DFT results

[rev-vdW-DF2] Na2In2GeSe6 in Cc, monoclinic: computed energy band gap = 1.27 eV; vs measured: band gap = 2.47 eV (monoclinic)
[BLYP] quartz-type germanium dioxide: formation energy = -1.58 eV per atom; vs measured: formation enthalpy = -552.3 kJ/mol (hexagonal, 298 K)
[G₀W₀@r²SCAN, plus r²SCAN's shift by spin-orbit coupling] Li2In2SiS6 in Cc, on the r2SCAN structure: computed energy band gap = 3.89 eV; vs measured: band gap = 3.61 eV
[r²SCAN+D4] cubic barium zirconate in Pm-3m, cubic (remark: without LO-TO splitting): maximum zone-center phonon frequency (no LO-TO splitting) = 501 cm⁻¹; vs measured: highest zone-centre phonon = 516 cm⁻¹ (cubic perovskite, single crystal, infrared reflectivity with Kramers-Kronig analysis)
[BLYP] cerium tetraboride in P4/mbm, tetragonal: a-axis lattice constant = 7.244 Å, c-axis lattice parameter = 4.132 Å; vs measured: a = 7.202, c = 4.093 Å (tetragonal)
[BEEF-vdW] mercurous fluoride in I4/mmm, tetragonal: a-axis lattice constant = 4.026 Å, c-axis lattice parameter = 10.955 Å; vs measured: a = 3.66, c = 10.9 Å (calomel type (D3_1))
[vdW-DF3-opt2] GdPt2 in Fd-3m, cubic: average volume per atom = 18.8 Å^3/atom; vs measured: volume = 18.54 Å³/atom (diffraction)
[DFT-HSE06] Li2ZnGe in F-43m, cubic, structure relaxed at the r²SCAN level: computed min. direct gap = 1.31 eV
[optB88-vdW] Zr5Sn3 in P63/mcm, hexagonal: a-axis lattice constant = 8.524 Å, c-axis lattice parameter = 5.790 Å; vs measured: a = 8.46, c = 5.78 Å (D8_8 type, single crystal, X-ray diffraction)
[HSEsol] TiAu2 in I4/mmm, tetragonal (remark: in its own antiferromagnetic order): magnetic moment per atom = 0.00 μB/atom
[PBE+D3] SrSn2Se4 in Fdd2, orthorhombic (remark: it relaxed far from the starting structure): formation energy = -0.84 eV per atom
[r²SCAN+D3] ZrAu2 in I4/mmm, tetragonal: spin moment of zirconium = 0.21 μB
[LAK] perovskite holmium cobaltite: a-axis lattice constant = 5.458 Å, lattice constant b = 7.427 Å, c-axis lattice parameter = 5.165 Å; vs measured: a = 5.416, b = 7.375, c = 5.144 Å (diffraction, on the paper's own axes)
[r²SCAN0] ytterbium hexaboride in Pm-3m, cubic: a-axis lattice constant = 4.125 Å; vs measured: a = 4.147 Å (cubic, CsCl type)
[r²SCAN+D4] niobium iron antimonide half-Heusler: isotropic shear modulus = 90.8 GPa, polycrystalline elastic modulus E = 234 GPa, isotropic Poisson's ratio = 0.287, second-order elastic constant C11 = 348 GPa, second-order elastic constant C12 = 99.5 GPa, second-order elastic constant C13 = 99.5 GPa
[r²SCAN0, Reuss's bound, as under hydrostatic pressure] galenobismutite (PbBi2S4) (remark: it relaxed far from the starting structure): K0 = 23 GPa; vs measured: bulk modulus = 51 GPa (galenobismutite, single crystal, third-order Birch-Murnaghan fit to 20.9 GPa, X-ray diffraction under pressure)
[SCAN] Ag2MoO4 in Fd-3m (remark: without LO-TO splitting): maximum zone-center phonon frequency (no LO-TO splitting) = 867 cm⁻¹; vs measured: highest zone-centre phonon = 872 cm⁻¹ (powder, 295 K, micro-Raman)
[DFT-PBE] lithium perchlorate in Pnma, orthorhombic: average volume per atom = 12.8 Å^3/atom; vs measured: volume = 12.05 Å³/atom (diffraction)
[rVV10] wolframite indium tantalate: average volume per atom = 12.6 Å^3/atom; vs measured: volume = 11.98 Å³/atom (diffraction)
[HSEsol] ilmenite FeTiO3 in R-3: computed energy band gap = 2.08 eV
[r²SCAN, corrected for spin-orbit coupling] Heusler Pd2HfIn: formation energy = -0.73 eV per atom
[vdW-DF3-opt2] half-Heusler MnNiSb in F-43m: vL = 4.90 km/s, transverse sound velocity vt = 2.55 km/s, Debye temperature (ΘD) = 332 K; vs measured: Debye temperature = 312 K (bulk, from wave vector dependent scattering, inelastic neutron scattering)
[PBE+D3] Ca3WO6 in P21/c: formation energy = -2.90 eV per atom; vs measured: formation enthalpy = -3.0372 eV/atom (298 K)
[revPBE] RbCu2VS4 in Ama2, orthorhombic: average volume per atom = 25.6 Å^3/atom; vs measured: volume = 22.71 Å³/atom (293 K, diffraction)